First-principles data

Compound	Symmetry	Case	Method	Remark	Result	lab value
NaCs₂TeBr₆	I4/mmm	-	r²SCAN+rVV10	-	density 4.07 g/cm³; atomisation energy per atom 2.70 eV per atom	-
MoVKO₆	P-1	-	r²SCAN+rVV10	-	average volume per atom 14.3 A^3/atom	-
LiCd2Te2F13	P1	-	r²SCAN+D4	-	formation energy -2.41 eV per atom	-
CoCrO(AsO4)	C2/c	-	r²SCAN+U	-	density 4.76 g/cm³; E_compound − E_competing phases 32 meV atom⁻¹	-
ReMo₃Hf₂	P6₃/mmc	-	r2SCAN meta-GGA	-	density 12.97 g/cm³; atomisation energy per atom 6.43 eV per atom; Fermi-level density of states 0.49 per eV per atom	-
Sn₃Pt₂RhGd₃	P-62m	-	DFT (PBE)	-	density 11.01 g/cm³; E_compound − E_competing phases -33 meV atom⁻¹; atomisation energy per atom 5.19 eV per atom; Fermi-level density of states 0.48 per eV per atom	-
Lu₂Pb₂O₅	P2₁/m	-	HSE06 hybrid DFT	-	magnetic moment per atom 0.00 Bohr magnetons per atom	-
Bi₂Au₂AgK₃	C2/m	-	r²SCAN+rVV10	-	magnetic moment per atom 0.00 Bohr magnetons per atom	-
HfCdTlF₇	Cmcm	-	r2SCAN meta-GGA	-	density 6.53 g/cm³; E_compound − E_competing phases -1 meV atom⁻¹; atomisation energy per atom 4.78 eV per atom	-
AgYbSb	Pnma	-	r²SCAN+rVV10	-	magnetic moment per atom 0.00 Bohr magnetons per atom	-
Au₈CuMg	P4/m	-	r2SCAN meta-GGA	-	average volume per atom 16.9 A^3/atom	-
Rb2Ba(O2)2	Ibam	-	r2SCAN meta-GGA	-	calculated energy band gap 3.22 eV	-
CrO₃	Pnma	-	r²SCAN+rVV10	-	formation energy -1.62 eV per atom	CrO3 (Ama2): formation enthalpy = -589.5 kJ/mol (298.15 K)
Ba4Cu3WO12	R-3m	pH: 7	a Pourbaix diagram (r²SCAN, with tabulated energies of ions and oxides)	-	Gibbs free energy relative to the stable Pourbaix phases at 1.23 V and pH 7 0.26 eV per atom; proportion of atoms other than O and H forming aqueous or gaseous species at 1.23 V and pH 7 62 %; volume of O-bearing solid corrosion products normalized to the volume of material consumed (pH 7, 1.23 V) 0.2	-
Na3CuSeCl2	R-3m	-	r²SCAN+rVV10	-	formation energy -1.53 eV per atom	-
δ-Ni2Al3	P-3m1	-	r2SCAN meta-GGA	-	average volume per atom 13.5 A^3/atom	-
Ga₃Co₅	Pbam	-	r2SCAN meta-GGA	-	formation energy -0.07 eV per atom	-
Na₃CO₃F	R32	-	r2SCAN meta-GGA	-	density 2.62 g/cm³; E_compound − E_competing phases 88 meV atom⁻¹; atomisation energy per atom 4.59 eV per atom	-
ScRh2Pb	Fm-3m	-	DFT (PBEsol)	-	density 11.31 g/cm³; Fermi-level density of states 1.26 per eV per atom	-
ZnRu₂Np	R-3m	-	DFT (PBE)	-	magnetic moment per atom 0.64 Bohr magnetons per atom	-
IrBiLaO₆	P2₁	-	r2SCAN meta-GGA	-	magnetic moment per atom 0.00 Bohr magnetons per atom	-
Au₂RbCsCl₆	I-4m2	-	r²SCAN+D3	-	average volume per atom 28.9 A^3/atom	-
CeRbTe₂	R-3m	-	DFT (PBE)	-	average volume per atom 41.0 A^3/atom	volume = 39.57 Å³/atom (diffraction)
Heusler GaPd₂Sc	-	-	r2SCAN meta-GGA	-	calculated energy band gap 0.00 eV	-
Rh₈Sr₃B₆	Fmmm	-	r2SCAN meta-GGA	-	average volume per atom 14.0 A^3/atom	volume = 13.92 Å³/atom (diffraction)
cubic PbHfO3	Pm-3m	-	DFT (PBE)	-	formation energy -2.47 eV per atom	-
LaBaSbO	P4/nmm	-	r²SCAN+rVV10	-	average volume per atom 28.7 A^3/atom	-
MgCrO2	P2/c	-	r²SCAN+U	-	calculated lowest direct bandgap 2.50 eV	-
NaCuMn2O6	Cmcm	-	r²SCAN+rVV10	-	modulus of rigidity (G) 42 GPa; Young's modulus E 107 GPa	-
LaY4N5	R-3m	-	the Wannier-Mott model (on r²SCAN's masses and permittivity)	by the Wannier-Mott model	calculated excitonic binding energy entering the optical bandgap 0.02 eV	-
ThBaI₆	Pmma	-	r2SCAN meta-GGA	-	calculated lowest direct bandgap 1.72 eV	-
IrOF	Pmn2₁	-	DD-r²SCANH with spin-orbit coupling	-	DD-r2SCANH minimum direct gap minus fundamental gap 0.25 eV	-